First-principles data

Formula; Space group; System; measured; Functional; Remark; Result
trigonal MoTi2Ba3O9; No. 164; -; -; hybrid DFT (HSE06); doubtful: the run may have ended in a false, metastable or unconverged electronic or spin state; density of states within about 0.4 eV of the Fermi energy 0.251 states/eV per atom
tetragonal Al2Mn2YC; No. 123; -; -; DFT (r2SCAN); -; "density of states within about 0.4 eV of the Fermi energy 0.421 states/eV per atom; spin polarisation in the vicinity of the Fermi level -13.63 %; maximum spin magnetic moment on a single atom 1.507 Bohr magnetons"
trigonal Zr2Y3N4; No. 164; -; -; r2SCAN+D3(BJ)-ATM; -; density of states within about 0.4 eV of the Fermi energy 0.379 states/eV per atom
monoclinic chromium(III) phosphide; No. 15; -; -; DFT (PBEsol); -; density of states within about 0.4 eV of the Fermi energy 0.829 states/eV per atom
tetragonal Mg2Ca6Sr; No. 123; La substituting for Ca (LaCa) (site 2 of 3), 1 in 24; -; optPBE-vdW; -; density of states within about 0.4 eV of the Fermi energy 1.211 states/eV per atom
trigonal MnZr6Si2; No. 157; neutral Mn self-interstitial (Mn_{i}), 27-atom cell; -; DFT (PBEsol); -; density of states within about 0.4 eV of the Fermi energy 0.949 states/eV per atom
Sc2CuSe4; I41/amd; -; -; DFT (LDA); -; density of states within about 0.4 eV of the Fermi energy 0.469 states/eV per atom
trigonal InAu3Sc2; No. 164; neutral Sc-on-In antisite defect (ScIn), 36-atom cell; -; vdW-DF3-opt2; -; density of states within about 0.4 eV of the Fermi energy 0.562 states/eV per atom
trigonal AlHf3CN; No. 164; neutral Hf self-interstitial (Hf_{i}), 48-atom cell; -; DFT (PBEsol); -; density of states within about 0.4 eV of the Fermi energy 0.355 states/eV per atom
hexagonal GaTi4SiC2; No. 187; Hg substituting for Ga (HgGa), 1 in 4; -; rMS-RPBEl; -; density of states within about 0.4 eV of the Fermi energy 0.370 states/eV per atom
AlB2-type scandium diboride; -; Lu substituting for Sc (LuSc), 1 in 18; -; DFT (PBEsol); -; density of states within about 0.4 eV of the Fermi energy 0.297 states/eV per atom
B20 PtAl; P213; Ir substituting for Pt, 1 in 16; -; DFT (PBEsol); -; density of states within about 0.4 eV of the Fermi energy 0.289 states/eV per atom
tetragonal AgPd3Ca2Sb4; No. 115; -; -; HSEsol; -; density of states within about 0.4 eV of the Fermi energy 0.328 states/eV per atom
rhombohedral In4Y3; No. 148; Zn substituting for In (ZnIn) (8-fold site), 1 in 16; -; DFT (PBEsol); -; density of states within about 0.4 eV of the Fermi energy 0.635 states/eV per atom
hexagonal titanium monosulphide; No. 194; N substituting for S (NS), 1 in 18; -; hybrid DFT (HSE06); -; density of states within about 0.4 eV of the Fermi energy 0.364 states/eV per atom
tetragonal Ir2CaSi; No. 141; neutral Si-site vacancy (VSi), 32-atom cell; -; GAM; -; density of states within about 0.4 eV of the Fermi energy 0.575 states/eV per atom
Hf3Fe2In; P4/mmm; neutral Hf-on-Fe antisite, 24-atom cell; -; MS-B86bl; -; density of states within about 0.4 eV of the Fermi energy 0.674 states/eV per atom
cubic Ir7V; No. 225; neutral vanadium-site vacancy (v_{V}), 32-atom cell; -; rMGGAC; -; density of states within about 0.4 eV of the Fermi energy 0.804 states/eV per atom
tetragonal FeNb4P; No. 124; neutral Nb-on-Fe antisite defect (NbFe), 24-atom cell; -; AM05; -; density of states within about 0.4 eV of the Fermi energy 1.024 states/eV per atom
tetragonal potassium tetraoxoruthenate(VII); No. 88; -; ordered moment 0.57 μB (for Ru, estimated from a single weak magnetic reflection, at 3.5 K, by neutron diffraction, on a powder); DFT (r2SCAN); -; "density of states within about 0.4 eV of the Fermi energy 0.406 states/eV per atom; spin polarisation in the vicinity of the Fermi level 83.18 %; maximum spin magnetic moment on a single atom 0.445 Bohr magnetons"
Co21Ga2B6; Fm-3m; -; -; r2SCAN+rVV10; -; "density of states within about 0.4 eV of the Fermi energy 0.927 states/eV per atom; spin polarisation in the vicinity of the Fermi level -59.59 %; maximum spin magnetic moment on a single atom 2.069 Bohr magnetons"
cubic Ga7Ni3; No. 229; -; -; hybrid DFT (HSE06); -; density of states within about 0.4 eV of the Fermi energy 0.191 states/eV per atom
monoclinic Al9MoNbTa; No. 8; -; -; HISS; -; "density of states within about 0.4 eV of the Fermi energy 0.097 states/eV per atom; spin polarisation in the vicinity of the Fermi level 11.41 %; maximum spin magnetic moment on a single atom 0.619 Bohr magnetons"
rhombohedral CoSrGe2; No. 166; -; -; DFT (r2SCAN); -; "density of states within about 0.4 eV of the Fermi energy 0.525 states/eV per atom; spin polarisation in the vicinity of the Fermi level -42.62 %; maximum spin magnetic moment on a single atom 1.026 Bohr magnetons"